DFT results

Calculations on Ru2PO5 [No. 141] with DFT (PBEsol) yield a V/N of 11.3 Å³/atom.
Calculations on the Mg-Sc-Co compound Mg2Sc2Co [No. 139] with PET-OMat-S (machine-learned potential) yield a V/N of 20.2 Å³/atom.
Calculations on the Mn-Ir-Ni compound MnIr2Ni6 [No. 2] with DFT (PBEsol) (remark: not the ground state) yield a V/N of 11.4 Å³/atom.
Calculations on the Mn-Co-Ni compound MnCoNi2 [No. 139] with PET-OMat-S (machine-learned potential) yield a V/N of 11.3 Å³/atom.
With r2SCAN meta-GGA, we obtain for PbSe2 [I4/mcm] a V/N of 27.3 Å³/atom.
Calculations on SbTeS [P-1] with HSE06 hybrid DFT (remark: doubtful: the cell's symmetry or starting geometry may have kept it from a lower structure) yield a V/N of 30.0 Å³/atom.
With DFT (PBEsol), we obtain for LaAgSeTe [No. 166] a V/N of 28.2 Å³/atom.
Calculations on HfFe4Ge6 (hafnium iron germanide) [No. 121] with PET-OMat-S (machine-learned potential) yield a V/N of 14.9 Å³/atom.
With r2SCAN meta-GGA, we obtain for ordered CdAs0.75P1.25 [No. 1] a V/N of 24.9 Å³/atom.
With MEAM (force field), we obtain for the Ni-Al compound NiAl6 [No. 2] (remark: doubtful: it relaxed to a cell whose proportions differ from the given one's by over 8%) a V/N of 15.5 Å³/atom.
Calculations on BaGeN2 [No. 122] with HSE06 hybrid DFT yield a V/N of 15.6 Å³/atom.
Calculations on the Co-Ir compound CoIr3 [No. 221] with r2SCAN meta-GGA yield a V/N of 13.4 Å³/atom.
Calculations on Ag2Tl2S3Se [P1] with DFT (PBEsol) yield a V/N of 25.7 Å³/atom.
With DFT (PBEsol), we obtain for Tb2Pd2In [P4/mbm] a V/N of 21.3 Å³/atom.
With DFT (PBEsol), we obtain for the W-Rh-Co compound WRh2Co [No. 40] a V/N of 13.1 Å³/atom.
Calculations on TeSe [No. 19] with PET-OMAD-S (machine-learned potential) yield a V/N of 27.9 Å³/atom.
With DFT (PBEsol), we obtain for CuMnGaSeS2 [P1] (remark: not the ground state) a V/N of 20.0 Å³/atom.
Calculations on La2Fe2CoPtB4 [No. 21] with DFT-LDA yield a V/N of 13.4 Å³/atom.
With r2SCAN meta-GGA, we obtain for Cd4MgSTe2Se2 [No. 12] a V/N of 24.2 Å³/atom.
Calculations on K2SrPbGe2O7 [No. 143] with DFT-LDA yield a V/N of 17.0 Å³/atom.
Calculations on MgZnSSe [P63mc] with SevenNet-0 (machine-learned potential) yield a V/N of 23.3 Å³/atom.
Calculations on NiCuTe [P4/nmm] with PET-OMat-S (machine-learned potential) yield a V/N of 16.2 Å³/atom.
Calculations on K4TlInCl6 (potassium thallium indium chloride) [No. 12] with N12-SX yield a V/N of 32.3 Å³/atom.
When Fe2P2O7 (P21/c) is measured, the volume is 11.11 Å³/atom (298 K, diffraction). With DFT (PBEsol), we obtain for ferrous pyrophosphate [No. 12] a V/N of 10.9 Å³/atom.